Simulation summary

[r2SCAN meta-GGA] cubic cesium lead bromide (Pm-3m): bulk modulus B = 21 GPa; vs measured: CsPbBr3 (orange 3D perovskite, Pnma): bulk modulus = 15 GPa (single crystal, high-pressure single-crystal XRD)
[DFT (PBEsol)] Ba-Ni compound Ba4Ni (Pm-3m): bulk modulus B = 15 GPa
[PET-OMat-S (machine-learned potential)] Ti-Ag compound Ti3Ag2 (I4/mmm): bulk modulus B = 103 GPa
[DFT (PBEsol)] Li2AgAsI6 (R-3): bulk modulus B = 22 GPa
[PET-OMat-S (machine-learned potential)] YRu3Ni2 (P6/mmm): bulk modulus B = 184 GPa
[DFT (PBEsol)] LuScNb2Si2 (Ima2): bulk modulus B = 122 GPa
[SevenNet-0 (machine-learned potential)] cerium platinum silicide (CePtSi) (P6_3/mmc): bulk modulus B = 110 GPa
[PET-OMat-S (machine-learned potential)] Ba-Ni-Pb compound BaNiPb3 (I4mm): bulk modulus B = 45 GPa
[PET-MAD-S 1.6 (machine-learned potential)] In3Ga4P3Sb4 (R3m): bulk modulus B = 53 GPa
[MACE-MPA-0 (machine-learned potential)] Mg-Cd-Y-In compound MgCdY6In4 (P4/mmm): bulk modulus B = 56 GPa
[PET-MAD-S 1.6 (machine-learned potential)] MgPb3S3Se (R3m): bulk modulus B = 58 GPa
[rVV10] COSe (R3m): bulk modulus B = 9 GPa
[MACE-MPA-0 (machine-learned potential)] Mg3Hg3Se5Te (P3m1), using the Cd3Hg3Se5Te cell parameters: bulk modulus B = 31 GPa
[PET-OMAD-S (machine-learned potential)] Pd-Hf compound Pd3Hf (Pm-3m): bulk modulus B = 176 GPa
[PET-OMat-S (machine-learned potential)] Cr3Ti4 (I4/mmm): bulk modulus B = 129 GPa
[GFN1-xTB (tight binding)] ordered Ge0.625Si0.375 (P-4m2): bulk modulus B = 76 GPa
[DFT (PBEsol)] Ti-Mo-Zn compound Ti3MoZn2 (Cmmm): bulk modulus B = 139 GPa
[MACE-MPA-0+D3(BJ) (machine-learned potential)] aluminum monoxide (P4_12_12), using the GaO cell parameters: bulk modulus B = 82 GPa
[DFT (PBEsol)] manganese sulfide (I-4m2): bulk modulus B = 57 GPa; vs measured: MnS (Fm-3m): bulk modulus = 72 GPa
[SOGGA] nickel gold oxide (Ni3AuO) (Pm-3m): bulk modulus B = 217 GPa
[DFT (PBEsol)] Co-Rh-Ni compound Co4RhNi (P-6m2): bulk modulus B = 241 GPa
[DFT (PBEsol)] potassium aluminum selenide (KAlSe2) (I4/mcm): bulk modulus B = 27 GPa
[MACE-MPA-0 (machine-learned potential)] V-Pd compound V7Pd9 (I4/mmm): bulk modulus B = 170 GPa
[MACE-MPA-0 (machine-learned potential)] YSeS (Cm): bulk modulus B = 60 GPa
[PET-OMat-S (machine-learned potential)] potassium lithium manganese hydride (K2LiMnH6) (P-3m1): bulk modulus B = 15 GPa
[DFT (PBEsol)] LaRuCrSi2 (I-4m2): bulk modulus B = 126 GPa
[PET-OMat-S (machine-learned potential)] ordered Pt2Ge0.5Si0.5 (P4/mmm): bulk modulus B = 182 GPa
[PET-OMAD-S (machine-learned potential)] strontium indium germanide (Sr3In2Ge4) (C2/m): bulk modulus B = 43 GPa
[PET-OMat-S (machine-learned potential)] Ta-W-Mo compound Ta3W6Mo2 (C2/m): bulk modulus B = 258 GPa
[DFT (PBEsol)] silver selenide (Cmcm): bulk modulus B = 28 GPa
[DFT (PBEsol)] NiSiP2 (P-4m2): bulk modulus B = 118 GPa
[DFT (PBEsol)] MnNiSb2 (P-3m1) (remark: not the ground state): bulk modulus B = 99 GPa